Simulation summary

1. ReSTe (F$\bar{4}$3m, No. 216): PBEsol (remark: doubtful: the gap is so narrow that the bands may be crossed or inverted) calculated minimum direct band gap 0.688 eV
2. HfSiN2O (Cm), on the lattice of GeSiN2O: PBEsol mean nearest-neighbour (NN) spacing 1.771 Å, mean distance d$_{avg}$ of the 4 nearest atoms from the Hf site 2.006 Å
3. cubic Rb2NaSbCl6 (Fm-3m): HSEsol calculated VBM–CBM gap 3.83 eV
4. Si4GeSn3 (R3m), +1.6% biaxial strain in the (0001) plane: PBE volume per atom 27.1 Å^3/atom
5. CoAuSi$_4$ (R$\bar{3}$m, No. 166), biaxial ε$_∥$ = +1.6%, (10$\bar{1}$0) plane: PBE volume per atom 15.6 Å^3/atom
6. MgAl2SnO6 (P-3m1), -3% biaxial strain in the (0001) plane: HSE06 calculated minimum direct band gap 1.590 eV
7. WZ InAs: r²SCAN+rVV10 calculated minimum direct band gap 0.180 eV; vs measured: InAs (wurtzite, P63mc): band gap = 0.44 eV (nanostructure, 300 K, polarized photocurrent spectroscopy)
8. ordered MoS$_{0.5}$SeTe$_{0.5}$ (P2$_1$/m, No. 11): r²SCAN+D3(BJ) calculated VBM–CBM gap 0.95 eV
9. ordered In$_{0.5}$Ga$_{0.5}$S$_{0.25}$Se$_{0.75}$ (P3m1, No. 156): PBE+D3(BJ) a-axis lattice constant 3.859 Å, unit-cell parameter c 16.16 Å, mass per unit volume 5.083 g/cm3, mean nearest-neighbour (NN) spacing 2.540 Å
10. SrInSn (Pnma, No. 62): PBE+D3(BJ) electronic density of states near the Fermi level (within about 0.4 eV) 0.389 states/eV per atom
11. ordered Sc$_{0.5}$Ga$_{0.5}$BN$_2$ (P$\bar{4}$2m, No. 111): PET-OMat-S (machine-learned potential) (remark: without LO-TO splitting) ω$_{max}$(Γ) 860 cm^-1
12. ordered Si$_{0.125}$Ge$_{0.875}$ (Cm, No. 8): r2SCAN a-axis lattice constant 14.82 Å, b 3.971 Å, unit-cell parameter c 6.878 Å, mass per unit volume 4.970 g/cm3, mean nearest-neighbour (NN) spacing 2.427 Å, angle between the a and c axes of the conventional cell 117.7 deg